Simulation summary

Pd3In in Pm-3m / PET-MAD-S 1.6 (machine-learned potential) / bulk modulus: 137 GPa
antiperovskite tetracobalt nitride, uniaxial ε_[001] = +2%, ε⊥ = 0 / PBEsol / mean nearest-neighbor separation: 1.994 Å / shortest N–neighbor distance in the first coordination shell: 1.835 Å / maximum distance from N to its first-shell neighbors: 1.871 Å
Co7Ta in Fm-3m / LDA / density of electronic states g(E) within roughly 0.2 eV on either side of the Fermi level: 1.313 states/eV per atom / spin polarization near EF: -38.45 % / largest atomic spin magnetic moment: 1.653 Bohr magnetons
LiYbSn in P-6m2, on the lattice of LiYbPb / r²SCAN / mean nearest-neighbor separation: 2.969 Å / Sn-site bond length averaged over the 3 nearest neighbours: 2.847 Å
Ti2Ba3O7 in Imm2 / r²SCAN / V/N: 14 Å^3/atom
Mg2Cd3Te5 in R3m, under biaxial strain of +0.8% in the (0001) plane / r²SCAN / out-of-plane strain normal to (0001): -0.634 %
Pu2O2S in P-3m1, +2.4% uniaxial strain along [0001], other dimensions held / PBEsol+U+SOC / magnetization M: 1.9 μB/atom
Sr2ZrNi3Sb4 in P-4m2 / r²SCAN / frequency of the lowest Γ-point optical mode (negative values denote imaginary frequencies): 20.94 cm^-1
Ga3PAs2 in I-4m2 / PBE0 / calculated energy band gap: 2.2 eV
IrKTe2 in P-3m1 / mBJ / conduction-band effective mass: 0.37 mₑ
C14H12F12I2N2 in P-1, under 6 GPa / PET-MAD-S 1.6+D3(BJ) (machine-learned potential) / V/N: 9 Å^3/atom; vs measured: C14H12F12I2N2 (P-1) at ambient pressure: volume 12.08 Å³/atom (90 K, diffraction)
disodium acetylide (NaC) in P-6m2 / r²SCAN / formation energy per atom: 2.3 eV atom⁻¹; vs measured: Na2C2 (I41/acd): formation enthalpy 17.18 kJ/mol (298 K)
lanthanum monosilicate (La2SiO5) in C2/c, under biaxial strain of +3% in the (001) plane / r²SCAN / maximum distance from Si to its first-shell neighbors: 1.656 Å / out-of-plane strain normal to (001): -2.382 %
MoV3N2 in P3m1 / r2SCAN+rVV10 / V/N: 11 Å^3/atom
VHfO4 in P-421m, lattice fixed to that of HfNbO4 / LDA+U / calculated energy band gap: 0.0 eV
Au5Cr3 in Cmmm, under 6 GPa / PBEsol+DMFT (remark: not the ground state) / largest long-lived d-shell local moment in the paramagnetic state: 4.360 Bohr magnetons / instantaneous d-shell moment (maximum over sites): 4.441 Bohr magnetons
CuCo4Ru2 in R3m / PBEsol / V/N: 12 Å^3/atom
AlRu5Nb2 in Pmmm, lattice fixed to that of Nb2Ru5Co / LDA / calculated energy band gap: 0.0 eV
Co2Cu2Fe3 in C2/m / PBEsol+SOC / density of electronic states g(E) within roughly 0.2 eV on either side of the Fermi level: 0.844 states/eV per atom / largest atomic spin magnetic moment: 2.430 Bohr magnetons / maximum magnitude of the site-projected orbital moment: 0.081 Bohr magnetons
SnWS4 in Pmma / PBEsol (remark: doubtful: the cells may differ in a second way, such as a distortion that only some of them made, so their differences needn't come from the stated change) / density of electronic states g(E) within roughly 0.4 eV on either side of the Fermi level: 0.326 states/eV per atom
Li2PtH6 in Fm-3m, +2% uniaxial strain along [110] / DD-RSH-CAM / calculated energy band gap: 4.6 eV
Cu2BiLaO4 in P-3m1 / PBEsol / frequency of the lowest Γ-point optical mode (negative values denote imaginary frequencies): 19.06 cm^-1
C7H9N in C2/c, under 1.5 GPa / r2SCAN+D3(BJ) / frequency of the lowest Γ-point optical mode (negative values denote imaginary frequencies): 39.62 cm^-1
Ni4PtFe2 in Imm2 / HSE06 / magnetization M: 1.4 μB/atom